- orthorhombic AcGeTe4 in No. 31: r²SCAN+D4 density 6.89 g/cm³, energy above competing phases 29 meV/atom, states at Fermi level 0.14 per eV per atom
- ScAl3O3N2 in P63mc: GW (G0W0 from r²SCAN) computed band gap 6.32 eV
- monoclinic TaO(AsO4) in No. 9: r2SCAN meta-GGA net moment 0.00 μB/atom
- orthorhombic Ge2SCl2 in No. 63: HSE06 hybrid DFT computed least direct gap 1.27 eV
- TiMoS5 in Pmn21, temperature: 300: r²SCAN+rVV10 lattice thermal conductivity in its best direction at 300 K by the Boltzmann equation in r2SCAN 15.54 W/(m K), mean lattice thermal conductivity with one isotope of each element at 300 K by the Boltzmann equation in r2SCAN 10.81 W/(m K), share of the heat-carrying phonons' scattering that is by four-phonon collisions at 300 K by the Boltzmann equation in r2SCAN 19 %, free path beyond which half of the heat is carried at 300 K by the Boltzmann equation in r2SCAN 37.8 nm
- fluorite-type PtGa2 in Fm-3m: r²SCAN, from the optical spectrum plasma energy of the free electrons 8.47 eV
- TiP-type ZrAs: r2SCAN meta-GGA net moment 0.00 μB/atom
- trigonal PrAgCl4 in No. 143: r²SCAN+rVV10 energy of formation -2.05 eV/atom
- tetragonal PaOS in No. 129: r2SCAN meta-GGA density 9.35 g/cm³, energy above competing phases -88 meV/atom, cohesive energy 7.02 eV/atom; vs experiment: density 9.44 g/cm³ (X-ray)
- orthorhombic ScIrAl in No. 63: r2SCAN meta-GGA volume 17.1 Å³/atom
- tetragonal ScWTcOs in No. 129: phonons alone in r²SCAN, at 300 K mean free path of electrons at 300 K 37.3 nm
- rhombohedral CsGeSbCl6 in No. 146: G0W0 with spin-orbit coupling computed band gap 3.62 eV
- cubic BaSnO3 in No. 221: HSE06 hybrid DFT complexity factor of the holes in HSE06 4.6, density-of-states mass of the holes in HSE06 5.17 mₑ, hole mass in HSE06, in the lightest direction 1.88 mₑ, hole mass in HSE06, in the heaviest direction 1.88 mₑ, least vertical distance from the holes' band to the next, near its edge, in HSE06 0.00 eV, assured complexity factor of the holes in HSE06 4.6
- ZrCuSiAs-type LaZnAsO in P4/nmm, temperature: 300: Boltzmann equation in PET-MAD (on a structure that the potential relaxed and DFT didn't) mean lattice thermal conductivity at 300 K by the Boltzmann equation in a learned potential 5.80 W/(m K), lattice thermal conductivity in its best direction at 300 K by the Boltzmann equation in a learned potential 7.50 W/(m K), lattice thermal conductivity in its worst direction at 300 K by the Boltzmann equation in a learned potential 2.40 W/(m K), ratio of the best direction's lattice thermal conductivity to the worst's at 300 K by the Boltzmann equation in a learned potential 3.06, mean lattice thermal conductivity with one isotope of each element at 300 K by the Boltzmann equation in a learned potential 5.80 W/(m K), mean width of the phonons, as a share of their frequency, at 300 K by the Boltzmann equation in a learned potential 2.2 %
- orthorhombic BaCu2P4 in No. 70: r2SCAN meta-GGA density 4.91 g/cm³, energy above competing phases -39 meV/atom, cohesive energy 3.92 eV/atom, states at Fermi level 0.10 per eV per atom
- hexagonal WSe2 in No. 194: HSE06+D3 computed band gap 1.21 eV; vs experiment: band gap 1.2 eV (2H, bulk, indirect)
- Li2CuSn2 in I41/amd: r2SCAN meta-GGA width of the hyperbolic range of photon energy 0.00 eV, chroma C* 14, lightness L* 65, redness a* 0.00, yellowness b* -14, least plasma energy over polarisations 4.66 eV
- monoclinic LaBiCu2S4 in No. 6: r2SCAN meta-GGA static permittivity 26.0
- trigonal InGaS3 in No. 156: r²SCAN+rVV10 computed band gap 1.48 eV; vs experiment: InGaS3 (P61): band gap 2.73 eV (imaging spectroscopic ellipsometry)
- monoclinic NbO2(ClO2) in No. 5: r²SCAN+rVV10 volume 14.8 Å³/atom
- cubic RhOF in No. 216: G0W0 from r²SCAN least direct gap by G0W0 from r2SCAN 3.26 eV, excess of the least direct gap over the band gap by G0W0 from r2SCAN 0.00 eV
- orthorhombic NaCaSbO4 in No. 26: r²SCAN, of the electrons alone, at long wavelengths refractive index 1.829, birefringence 0.152
- GeS2 in Pbam, gap: HSE06, wavelength: 589, thickness: 500: an independent-particle absorption spectrum (r²SCAN, shifted to HSE06's gap) computed height of the onset of absorption above the band gap 0.36 eV, refractive index at 589 nm 2.41, birefringence at 589 nm 0.104; vs experiment: GeS2 (amorphous): refractive index 2.2 (at 589 nm)
- monoclinic Li14Cd4O9 in No. 12: HSE06 hybrid DFT computed band gap 0.35 eV